DFT results

With DFT (r2SCAN), we obtain for KTlI2 in R3m, #160 a lattice constant a of 4.874 Å, a lattice constant c of 26.05 Å, a density of 4.623 g/cm³, a mean distance to the nearest neighbour of 3.541 Å and a mean distance from K to its 6 nearest neighbours of 3.572 Å.
Calculations on galena (PbS) with r2SCAN+rVV10 yield a lattice constant a of 5.941 Å, a density of 7.577 g/cm³, a mean distance to the nearest neighbour of 2.971 Å, a shortest distance from S to its first shell of neighbours of 2.971 Å and a longest distance from S to its first shell of neighbours of 2.971 Å. In the lab, PbS (Fm-3m) shows a = 5.935 Å and a density of 7500 kg/m³ (cubic, 299 K).
Calculations on PdSnSe2 in R-3m with DFT-PBEsol yield a lattice constant a of 3.929 Å, a lattice constant c of 18.63 Å, a density of 7.661 g/cm³ and a mean distance to the nearest neighbour of 2.692 Å.
With DFT-PBEsol, we obtain for CoCrF6 in R-3 (remark: not the ground state; doubtful) a lattice constant a of 5.022 Å.
Calculations on HfSn2S4Se2 in Cm, #8 (-1.2% biaxial strain parallel to (001)) with r2SCAN+D3(BJ) yield a lattice constant a of 19.10 Å, a lattice constant b of 3.654 Å, a lattice constant c of 6.115 Å, a density of 5.463 g/cm³, a mean distance to the nearest neighbour of 2.562 Å and a shortest distance from S to its first shell of neighbours of 2.512 Å.
With DFT (r2SCAN), we obtain for Ga5AlP4Sb2 in Pmm2 a lattice constant a of 4.014 Å, a lattice constant b of 12.06 Å, a lattice constant c of 5.679 Å, a density of 4.489 g/cm³ and a mean distance to the nearest neighbour of 2.419 Å.
With DFT (r2SCAN), we obtain for MgNiP in I4/mmm a lattice constant a of 3.773 Å, a lattice constant c of 11.76 Å, a density of 4.521 g/cm³ and a mean distance to the nearest neighbour of 2.433 Å.
Calculations on ZrNb2MoS8 in P3m1, #156 with r2SCAN+D3(BJ) yield a lattice constant a of 3.350 Å, a lattice constant c of 24.55 Å, a density of 4.380 g/cm³ and a mean distance to the nearest neighbour of 2.483 Å.
With DFT-PBEsol, we obtain for RbVOBr4 in C2, #5 a lattice constant a of 12.27 Å, a lattice constant c of 7.280 Å, a density of 3.946 g/cm³, a mean distance to the nearest neighbour of 2.328 Å, a β of the conventional cell of 108.7 ° and a mean distance from Br to its nearest neighbour of 2.425 Å.
With hybrid DFT (HSE06), we obtain for ordered Mg0.4Zn0.6S0.2Se0.8 in Cm, #8 a lattice constant a of 21.07 Å, a lattice constant b of 4.061 Å, a lattice constant c of 5.757 Å, a density of 4.152 g/cm³, a mean distance to the nearest neighbour of 2.446 Å and a β of the conventional cell of 105.8 °.
Calculations on W2IrNi in Pmmm with DFT (r2SCAN) yield a lattice constant a of 2.719 Å, a lattice constant b of 3.879 Å, a lattice constant c of 5.339 Å, a density of 18.24 g/cm³, a mean distance to the nearest neighbour of 2.642 Å and a mean distance from W to its 12 nearest neighbours of 2.711 Å.
Calculations on ordered Cd0.5Hg0.5Se in P3m1, #156 with DFT (r2SCAN) yield a lattice constant a of 4.357 Å, a lattice constant c of 14.22 Å, a density of 6.690 g/cm³ and a mean distance to the nearest neighbour of 2.665 Å.
With r2SCAN+D3(BJ), we obtain for TaSiTe in P4/nmm, #129 a lattice constant a of 3.509 Å, a lattice constant c of 10.13 Å, a density of 8.964 g/cm³, a mean distance to the nearest neighbour of 2.660 Å and a mean distance from Ta to its 8 nearest neighbours of 2.749 Å.
Calculations on Ni2AuIn in P4/mmm, #123 with DFT (r2SCAN) yield a lattice constant a of 4.004 Å, a lattice constant c of 3.584 Å, a density of 12.40 g/cm³ and a mean distance to the nearest neighbour of 2.687 Å.
With DFT (r2SCAN), we obtain for sanmartinite (ZnWO4) a lattice constant a of 4.674 Å, a lattice constant b of 5.725 Å, a lattice constant c of 4.912 Å, a density of 7.913 g/cm³, a mean distance to the nearest neighbour of 1.868 Å and a β of the conventional cell of 90.57 °. As measured, it has a = 4.699, b = 5.729, c = 4.937 Å (single crystal, 293 K, single-crystal X-ray diffraction, on the paper's own axes) and a density of 7.8 g/cm³ (experimental density).
Calculations on Cd3STe2 in Imm2, #44 (-3% biaxial strain parallel to (001)) with hybrid DFT (HSE06) yield a lattice constant a of 4.344 Å, a lattice constant b of 13.06 Å, a lattice constant c of 6.563 Å, a density of 5.570 g/cm³, a mean distance to the nearest neighbour of 2.636 Å and a shortest distance from Te to its first shell of neighbours of 2.805 Å.
Calculations on Ru2PdPtO8 in Immm with DFT-PBEsol yield a lattice constant a of 6.278 Å, a lattice constant b of 6.342 Å, a lattice constant c of 6.356 Å, a density of 8.289 g/cm³ and a mean distance to the nearest neighbour of 1.938 Å.
Calculations on 1T-SnSe2 with r2SCAN+D3(BJ) yield a lattice constant a of 3.825 Å, a lattice constant c of 6.228 Å, a density of 5.823 g/cm³, a mean distance to the nearest neighbour of 2.711 Å, a shortest distance from Se to its first shell of neighbours of 2.711 Å and a longest distance from Se to its first shell of neighbours of 2.711 Å. In the lab, it shows a = 3.811, c = 6.137 Å (powder X-ray diffraction) and a density of 6.01 g/cm³ (trigonal).
With DFT (r2SCAN), we obtain for NbMo6 in R-3m a lattice constant a of 4.483 Å, a lattice constant c of 19.21 Å, a density of 9.961 g/cm³ and a mean distance to the nearest neighbour of 2.718 Å.
Calculations on Se in C2/m, #12 with rVV10 yield a lattice constant a of 7.409 Å, a lattice constant b of 4.057 Å, a lattice constant c of 4.691 Å, a density of 4.533 g/cm³, a mean distance to the nearest neighbour of 2.327 Å and a β of the conventional cell of 124.9 °. As measured, Se (hexagonal (metallic), P3121) has a density of 4.79 g/cm³.
With HSE06+D3, we obtain for ZrSeHI in Cm, #8 a lattice constant a of 3.664 Å, a lattice constant c of 21.35 Å, a density of 5.985 g/cm³, a mean distance to the nearest neighbour of 2.457 Å and a mean distance from Zr to its 3 nearest neighbours of 2.119 Å.
Calculations on ordered ZnSi0.5Ge0.5P0.5As1.5 in P1, #1 with DFT (r2SCAN) yield a lattice constant a of 5.572 Å, a lattice constant b of 5.591 Å, a lattice constant c of 6.730 Å, a density of 4.748 g/cm³ and a mean distance to the nearest neighbour of 2.339 Å.
With DFT-PBEsol, we obtain for ZrCuGa in F-43m, #216 a lattice constant a of 5.914 Å, a density of 7.207 g/cm³ and a mean distance to the nearest neighbour of 2.561 Å.
With DFT (r2SCAN), we obtain for MnFeZn4 in P4/mmm, #123 a lattice constant a of 2.711 Å, a lattice constant c of 11.12 Å, a density of 7.569 g/cm³, a mean distance to the nearest neighbour of 2.653 Å, a shortest distance from Mn to its first shell of neighbours of 2.698 Å and a longest distance from Mn to its first shell of neighbours of 2.711 Å.
With DFT (r2SCAN), we obtain for Bi2Si2O7 in C2/m, #12 (at a pressure of 12 GPa) a lattice constant a of 6.955 Å, a lattice constant b of 7.994 Å, a lattice constant c of 4.765 Å, a density of 7.408 g/cm³, a mean distance to the nearest neighbour of 1.727 Å and a shortest distance from O to its first shell of neighbours of 1.606 Å.
Calculations on ordered Ge0.75Si0.25 in Pmma, #51 (-3% biaxial strain parallel to (010)) with DFT (r2SCAN) yield a lattice constant a of 3.851 Å, a lattice constant b of 4.030 Å, a lattice constant c of 10.85 Å, a density of 4.851 g/cm³, a mean distance to the nearest neighbour of 2.374 Å and a shortest distance from Si to its first shell of neighbours of 2.357 Å.
With DFT (r2SCAN), we obtain for AuAgCu2 in P4/mmm, #123 a lattice constant a of 4.012 Å, a lattice constant c of 3.590 Å, a density of 12.41 g/cm³ and a mean distance to the nearest neighbour of 2.692 Å.
With DFT-PBEsol, we obtain for La2Ge2Te in R-3m, #166 a lattice constant a of 4.379 Å, a lattice constant c of 24.44 Å, a density of 6.759 g/cm³ and a mean distance to the nearest neighbour of 2.933 Å.
With r2SCAN+D3(BJ), we obtain for Cu2VS4 in P-42m, #111 (+1.6% biaxial strain parallel to (001)) a lattice constant a of 5.443 Å, a lattice constant c of 4.859 Å, a density of 3.533 g/cm³, a mean distance to the nearest neighbour of 2.200 Å, a shortest distance from V to its first shell of neighbours of 2.172 Å and a longest distance from V to its first shell of neighbours of 2.172 Å.
Calculations on BaCu2HfS4 in I222 (-1.2% uniaxial strain along [100]) with DFT (r2SCAN) yield a lattice constant a of 6.077 Å, a lattice constant b of 7.559 Å, a lattice constant c of 8.353 Å, a density of 4.944 g/cm³, a mean distance to the nearest neighbour of 2.343 Å and a shortest distance from Hf to its first shell of neighbours of 2.402 Å.
Calculations on Na2AgF3 in Immm, #71 with DFT (r2SCAN) yield a lattice constant a of 3.273 Å, a lattice constant b of 4.725 Å, a lattice constant c of 10.22 Å, a density of 4.431 g/cm³ and a mean distance to the nearest neighbour of 2.290 Å.
With r2SCAN+D3(BJ), we obtain for GeBiTe2Se in C2, #5 (-1% biaxial strain parallel to (001)) a lattice constant a of 7.138 Å, a lattice constant b of 12.26 Å, a lattice constant c of 7.303 Å, a density of 6.400 g/cm³, a mean distance to the nearest neighbour of 2.577 Å and a shortest distance from Ge to its first shell of neighbours of 2.374 Å.